{"compound": "Gd4SnPTe2", "space_group": "P2/m", "system": "P2/m order with 46% unlike pairs", "method": "PET-OMat-S (machine-learned potential)", "volume [Å³ per atom]": 29.1}
{"compound": "Ti₂PtSiGe", "space_group": "Cmmm, no. 65", "method": "DFT-PBEsol", "volume [Å³ per atom]": 15.0}
{"compound": "Mg₂Hg₃Zn₂Se₇", "space_group": "R3m, no. 160", "method": "DFT (r2SCAN)", "volume [Å³ per atom]": 26.6}
{"compound": "SbS", "space_group": "P3̄m1, no. 164", "system": "under biaxial strain of -0.5% in the (0001) plane", "method": "vdW-DF3-opt2", "volume [Å³ per atom]": 25.3}
{"compound": "double perovskite Sr₂AlNbO₆", "system": "under biaxial strain of +3% in the (001) plane", "method": "DFT (r2SCAN)", "volume [Å³ per atom]": 12.3}
{"compound": "HfMo₂S₈", "space_group": "C2/m, no. 12", "method": "r²SCAN+rVV10", "volume [Å³ per atom]": 22.4}
{"compound": "ScIn₃S₆", "space_group": "R3̄, no. 148", "system": "under biaxial strain of -0.5% in the (101̄0) plane", "method": "DFT (r2SCAN)", "volume [Å³ per atom]": 21.9}
{"compound": "Hg₆S₄SeTe", "space_group": "Cm, no. 8", "method": "DFT (r2SCAN)", "volume [Å³ per atom]": 28.1}
{"compound": "MnPt₃Se₈", "space_group": "C2/m, no. 12", "method": "r²SCAN+rVV10", "volume [Å³ per atom]": 21.2}
{"compound": "ScSiGeTaO8", "space_group": "I-4m2", "method": "DFT-PBEsol", "volume [Å³ per atom]": 10.8}
{"compound": "ordered Mg₀.₂₅Cd₀.₇₅S₀.₂₅Se₀.₇₅", "space_group": "P3m1, no. 156", "system": "under biaxial strain of -3% in the (0001) plane", "method": "hybrid DFT (HSE06)", "volume [Å³ per atom]": 26.5}
{"compound": "NaCd₂InS₄", "space_group": "Pmm2, no. 25", "method": "DFT-PBEsol", "volume [Å³ per atom]": 25.6}
{"compound": "ZrTeHI", "space_group": "R3m, no. 160", "method": "r²SCAN+D3(BJ)", "volume [Å³ per atom]": 22.9}
{"compound": "LiAgIn2Se4", "space_group": "I-4", "system": "-1% biaxial strain in the (100) plane", "method": "DFT-PBEsol", "volume [Å³ per atom]": 26.4}
{"compound": "InB₃N₃P", "space_group": "Amm2, no. 38", "method": "DFT-PBEsol", "volume [Å³ per atom]": 14.3}
{"compound": "Nb₅Zn", "space_group": "P4/mmm, no. 123", "method": "DFT-PBEsol", "volume [Å³ per atom]": 17.1}
{"compound": "C15 PuNi2", "space_group": "Fd-3m", "method": "DFT (LDA)", "volume [Å³ per atom]": 13.7, "experiment": "volume 15.29 Å³/atom (diffraction)"}
{"compound": "PtPdSi2", "space_group": "P21/m", "system": "+3.6% biaxial strain in the (010) plane", "method": "PET-OMAD-S (machine-learned potential)", "volume [Å³ per atom]": 15.0}
{"compound": "Ge₃S₂Te₄", "space_group": "P3m1, no. 156", "system": "at 3 GPa", "method": "rev-vdW-DF2", "volume [Å³ per atom]": 23.2}
{"compound": "Fe6Al2O", "space_group": "Fm-3m", "method": "DFT-PBEsol", "volume [Å³ per atom]": 10.6}
{"compound": "Al₃SbAs₂", "space_group": "P3̄m1, no. 164", "system": "P3m1 ordered phase, 33% dissimilar pairs", "method": "DFT-PBEsol", "volume [Å³ per atom]": 19.8}
{"compound": "Ti8Ni", "space_group": "I4/mmm", "system": "at 12 GPa", "method": "PET-OMAD-S (machine-learned potential)", "volume [Å³ per atom]": 14.1}
{"compound": "ordered Zr₀.₅Hf₀.₅S₁.₇₅Se₀.₂₅", "space_group": "Cm, no. 8", "system": "at 4 GPa", "method": "SG4", "volume [Å³ per atom]": 20.8}
{"compound": "MgZnSiAl2", "space_group": "I4mm", "method": "DFT (r2SCAN)", "volume [Å³ per atom]": 17.6}